## cubic Laves phase TiCo2, Zn_Ti, 1 in every 8 substituted
r2SCAN results
lattice constant a: 6.566 Å
mean dopant–neighbour distance over the 16 closest atoms: 2.742 Å
relative change in volume per atom: -0.573 %

## Be17Zr2 (space group R-3m, No. 166)
r2SCAN results
lattice constant a: 7.511 Å
lattice constant c: 10.97 Å
experimental value: a = 7.538, c = 11.015 Å (Nb2Be17 type)

## Ba2Hf3O8 (space group C2/m, No. 12), P_O (site 1 of 3), 1 in every 16 substituted
HSE06 results
lattice constant a: 12.23 Å
unit-cell edge length b: 6.625 Å
lattice constant c: 5.635 Å
mean dopant–neighbour distance over the 3 closest atoms: 2.703 Å
relative change in volume per atom: 3.287 %

## SrZrTeO6 (space group P312, No. 149), Hf_Zr, 1 in every 6 substituted
r2SCAN results
lattice constant a: 5.408 Å
lattice constant c: 5.278 Å
mean dopant–neighbour distance over the 6 closest atoms: 2.089 Å
relative change in volume per atom: -0.120 %

## Chevrel-phase Mo3Te4, Cd_Mo, 1 in every 12 substituted
r2SCAN results
lattice constant a: 10.59 Å
lattice constant c: 11.79 Å
mean dopant–neighbour distance over the 9 closest atoms: 2.987 Å
relative change in volume per atom: 0.550 %

## Mn2FeCo2Ni7 (space group P4mm)
PBEsol results
lattice constant a: 3.494 Å
lattice constant c: 10.48 Å

## Ta2SnO6 (space group C2/c, No. 15), Nb_Sn, 1 in every 4 substituted
HSE06 results
lattice constant a: 17.40 Å
unit-cell edge length b: 4.848 Å
lattice constant c: 5.569 Å
mean dopant–neighbour distance over the 4 closest atoms: 2.128 Å
relative change in volume per atom: 0.340 %

## CdZnSSe (space group P-4m2), P substituting for S, 1 in 8
r2SCAN results
lattice constant a: 4.032 Å
lattice constant c: 11.78 Å
mean dopant–neighbour distance over the 4 closest atoms: 2.415 Å
relative change in volume per atom: -0.034 %

## Hf2Zr16Zn3N3 (space group P1, No. 1), small pair separation
r2SCAN results
lattice constant a: 7.681 Å
unit-cell edge length b: 7.741 Å
lattice constant c: 8.886 Å
shortest Hf–Hf distance: 2.904 Å

## BeCd3S2Te2 (space group R3m, No. 160)
r2SCAN results
lattice constant a: 4.230 Å
lattice constant c: 41.78 Å

## Na2MgIrO4 (space group P2/m, No. 10)
r2SCAN results
lattice constant a: 5.239 Å
unit-cell edge length b: 3.132 Å
lattice constant c: 5.541 Å

## Sr2PbO4-type dicadmium stannate, C_O (5-fold site), 1 in every 16 substituted
r2SCAN results
lattice constant a: 5.587 Å
unit-cell edge length b: 10.04 Å
lattice constant c: 3.209 Å
mean dopant–neighbour distance over the 5 closest atoms: 2.326 Å
relative change in volume per atom: 1.385 %

## Mg3Cd3S2Se4 (space group Cm, No. 8), Bi_Se (site 2 of 4), 1 in every 12 substituted
r2SCAN results
lattice constant a: 15.77 Å
unit-cell edge length b: 4.152 Å
lattice constant c: 10.13 Å
mean dopant–neighbour distance over the 4 closest atoms: 2.812 Å
relative change in volume per atom: 1.367 %

## TaPd2 (space group Immm)
r2SCAN results
lattice constant a: 2.891 Å
unit-cell edge length b: 3.821 Å
lattice constant c: 8.443 Å
D_calc: 14.02 g/cc
nearest-neighbor distance averaged over all atoms: 2.771 Å
shortest interatomic contact: 2.771 Å
experimental value: a = 2.896, b = 3.79, c = 8.397 Å (diffraction, on the paper's own axes)

## LiYBr4 (space group P2/m)
HSE06+D3 results
lattice constant a: 6.822 Å
unit-cell edge length b: 4.074 Å
lattice constant c: 6.920 Å
D_calc: 3.780 g/cc
nearest-neighbor distance averaged over all atoms: 2.768 Å
average distance between Br and its 3 nearest neighbours: 2.787 Å

## HfZr4N (space group P-1)
r2SCAN results
lattice constant a: 5.656 Å
unit-cell edge length b: 6.121 Å
lattice constant c: 7.670 Å
D_calc: 7.737 g/cc
nearest-neighbor distance averaged over all atoms: 2.407 Å
shortest interatomic contact: 2.249 Å

## CsLiHgSe2 (space group I-4m2, No. 119), Co_Li, 1 in every 5 substituted
r2SCAN results
lattice constant a: 4.473 Å
lattice constant c: 14.76 Å
mean dopant–neighbour distance over the 4 closest atoms: 2.507 Å
relative change in volume per atom: 2.467 %

## Sr19LaPd8In4 (space group Cm)
r2SCAN results
lattice constant a: 15.39 Å
unit-cell edge length b: 11.86 Å
lattice constant c: 11.81 Å

## Ca6AuZn5 (space group C2/m, No. 12)
PBEsol results
lattice constant a: 5.110 Å
unit-cell edge length b: 15.32 Å
lattice constant c: 7.176 Å

## Ti3MoSi4 (space group Cmc21, No. 36)
r2SCAN results
lattice constant a: 7.325 Å
unit-cell edge length b: 9.890 Å
lattice constant c: 6.395 Å

## Sc3Cu7Zn2 (space group C2/m, No. 12)
r2SCAN results
lattice constant a: 8.649 Å
unit-cell edge length b: 4.994 Å
lattice constant c: 8.567 Å

## VFeF6 (space group R-3, No. 148)
r2SCAN results
lattice constant a: 5.090 Å
lattice constant c: 13.43 Å

## YPt4Ga2Al (space group R-3m, No. 166), Zn_Pt (4-fold site), 1 in every 16 substituted
r2SCAN results
lattice constant a: 4.270 Å
lattice constant c: 25.61 Å
mean dopant–neighbour distance over the 4 closest atoms: 2.552 Å
relative change in volume per atom: -0.187 %

## PtPd5As (space group P4/mmm, No. 123), Si_As, 1 in every 4 substituted
r2SCAN results
lattice constant a: 3.947 Å
lattice constant c: 6.971 Å
mean dopant–neighbour distance over the 8 closest atoms: 2.426 Å
relative change in volume per atom: -0.869 %